First-principles data

## α-PbO2-type tin dioxide [Pbcn], ε = +2.4% along [001], all other strain components zero
LAK results
calculated smallest direct gap: 2.140 eV
measured: SnO2 (Pbcn): band gap = 3.74 eV (film, optical transmission)

## Ba2 Lu2 O5 [Ima2], (100) biaxial strain, ε = +1.5%
HSE06 results
calculated smallest direct gap: 3.903 eV

## C1 S14 [R-3m], at 0.5 GPa
HSE06+D3 results
calculated smallest direct gap: 3.674 eV
hole mass (harmonic mean over directions): 2.438 m_e

## H6 N4 Ni1 O4 [C2/m], at 4 GPa
revPBE0 results
calculated smallest direct gap: 4.322 eV
median energy of the optical transitions: 10.82 eV

## O4 Pb2 Ti1 [I4/mmm]
HSE06 results
calculated smallest direct gap: 2.694 eV

## Bi1 O6 Pb2 Ta1 [C2/m]
HSE06@PBE results
calculated smallest direct gap: 3.237 eV

## As1 Ga1 S1 Zn1 [R3m], (0001) biaxial strain, ε = -0.8%
HSE06 results
calculated smallest direct gap: 1.843 eV
energy relative to the unstrained cell: 1.415 meV/atom
mean in-plane stress, positive in tension: -1.332 GPa

## Ge2 S3 Te1 [C2]
TASK results
calculated smallest direct gap: 2.603 eV

## BeCN2 [I-42d], -0.75% biaxial strain in the (001) plane
GLLB-SC results
calculated smallest direct gap: 6.900 eV

## F1 Mn1 N1 [Pmn21], at 4 GPa
PBEsol+U results
calculated smallest direct gap: 0.618 eV

## Pb4 S1 Sn1 Te4 [I4mm]
HSE06 results
calculated smallest direct gap: 0.551 eV

## C15H10O2 [P-1], at 1.5 GPa
HSE06+D3 results
calculated smallest direct gap: 2.413 eV

## K3AsS4 [I-43m], on the lattice of Rb3AsS4
v2-sregTM results
calculated smallest direct gap: 2.481 eV

## C7H8N4O [P21]
HSE06+D3(BJ) results
remark: doubtful: it relaxed to a cell whose proportions differ from the given one's by over 8%
calculated smallest direct gap: 4.916 eV
hole mass (harmonic mean over directions): 3.766 m_e

## anatase titanium dioxide
HSE06 results
calculated smallest direct gap: 4.022 eV
energy relative to the Pbcn structure: -27.98 meV/atom
measured: smallest direct gap = 3.5 eV (anatase)

## B1 F2 K1 Mg2 O3 [R32]
PBEsol results
calculated smallest direct gap: 4.839 eV

## BaSnZrTiO6 [P4mm]
r2SCANh results
calculated smallest direct gap: 3.164 eV

## MgGa2SnN4 [Pmm2], -1.2% uniaxial strain along [010]
LDA results
calculated smallest direct gap: 0.601 eV

## Au6 Rb2 Si1 Sn1 [R3m]
HSE06 results
remark: doubtful: the gap is so narrow that the bands may be crossed or inverted
calculated smallest direct gap: 0.195 eV

## HfTiS3Se [Pm], +1.5% biaxial strain in the (100) plane
LDA results
remark: doubtful: the gap is so narrow that the bands may be crossed or inverted
calculated smallest direct gap: 0.265 eV

## γ-tellurium dioxide, sheared by +2.25% between the [010] and [100] axes
TM results
calculated smallest direct gap: 3.410 eV
measured: unstrained TeO2 (alpha-TeO2 (paratellurite), P41212): smallest direct gap = 3.79 eV (powder, diffuse reflectance spectroscopy)

## PbF4 [C2/c]
r2SCANh results
calculated smallest direct gap: 3.059 eV

## Cl4 O1 Te1 [I4/m]
DD-RSH-CAM results
calculated smallest direct gap: 3.220 eV

## Pt1 S6 Sn1 Ti1 [P3m1]
LDA results
calculated smallest direct gap: 0.412 eV